Simulation summary

Ti4NbW3Cu4 [P-1] (at 10 GPa) was studied in HSE06, where its calculated bandgap equals 0.0 eV. When ZrTe5 (Cmcm) is measured, the band gap is 0.01 eV (orthorhombic Cmcm, single crystal, 2 K, magneto-optical transmission). orthorhombic zirconium pentatelluride (ZrTe5) [Cmcm] was studied in revPBE0, where its calculated bandgap equals 0.5 eV. Within PBEsol+DMFT, tetragonal Fe7Pd9 [I4/mmm] (remark: not the ground state) is found to have a calculated bandgap of 0.0 eV. Within PBEsol, orthorhombic CoIrTa [Cmmm] is found to have a calculated bandgap of 0.0 eV. PtAuAg2 [R-3m] (+1.2% uniaxial strain along [0001]) was studied in BEEF-vdW, where its calculated bandgap equals 0.0 eV. Pb4GeS2Se3 [R-3m] (on the lattice of Pb4SnS2Se3) was studied in HSE06, where its calculated bandgap equals 0.8 eV. Within HSE06, MnFe3Co3 [Fmm2] (+2.4% uniaxial strain along [010], other dimensions held) is found to have a calculated bandgap of 0.0 eV. Within HSE06, gamma-CuTi [P4/nmm] (+2.25% shear strain between [001] and [100]) is found to have a calculated bandgap of 0.0 eV. Within HSE06, WMo2Te6 [C2/m] is found to have a calculated bandgap of 0.0 eV. tetragonal FNS [P-421c] (at 2 GPa) was studied in r2SCANh, where its calculated bandgap equals 4.5 eV. trigonal Bi2Li2Th [P-3m1] was studied in PBEsol, where its calculated bandgap equals 0.4 eV. As measured, unstrained InP (phase not stated) has a band gap of 1.35 eV (direct, approximate). Within GAM, NaCl-type indium phosphide (+2.4% uniaxial strain along [110]) is found to have a calculated bandgap of 0.0 eV.